Calculated properties

tetragonal ordered AuAl₀.₅Ga₀.₅S₂ in I-4, no. 82, lattice fixed to that of Ag₂AlGaS₄ by OFR2 -> calculated VBM–CBM gap 0.48 eV
tetragonal intermetallic TiRh₂Zn in P4/mmm, no. 123 by GGA-PBEsol -> calculated VBM–CBM gap 0.00 eV
WZ indium monophosphide, under biaxial strain of -4.5% in the (10-10) plane, other dimensions fixed by evGW0@PBEsol -> calculated VBM–CBM gap 1.64 eV [lab value: InP (P63mc): band gap 1.42 eV (nanostructure, 300 K, photoluminescence)]
PtPd2Zn in Pmmm, on the lattice of PtPd2Al by HSE -> calculated VBM–CBM gap 0.00 eV
orthorhombic ordered Cd₀.₈Mg₀.₂Te in Imm2, no. 44 by GW (G₀W₀@r2SCAN) -> calculated VBM–CBM gap 1.95 eV
cubic ordered Mg₀.₂₅Zn₀.₇₅O in P-43m, no. 215, uniaxial ε_[001] = -4.5%, ε_⊥ = 0 by r2SCAN+D3(BJ) -> calculated VBM–CBM gap 1.86 eV [lab value: Mg0.25Zn0.75O (alloy, wurtzite, P63mc): band gap 3.8 eV (film, 300 K, optical absorption)]
trigonal scandium indium aluminum oxide (ScInAl₂O₆) in P-3m1, no. 164, under 4 GPa by HSE -> calculated VBM–CBM gap 4.86 eV
Ti2Zr4B3C in C2 by TM -> calculated VBM–CBM gap 0.00 eV
Cs4Si2As3P in Cm by evGW@r2SCAN -> calculated VBM–CBM gap 2.53 eV
Mg3Ni4Pd2Sb3 in Imm2 by LDA (VWN) -> calculated VBM–CBM gap 0.00 eV
AuNi2Si in I4/mcm by HSE -> calculated VBM–CBM gap 0.00 eV
tetragonal intermetallic Ba₂Y₂Li₃Ag in I4mm, no. 107 by HSE -> calculated VBM–CBM gap 0.00 eV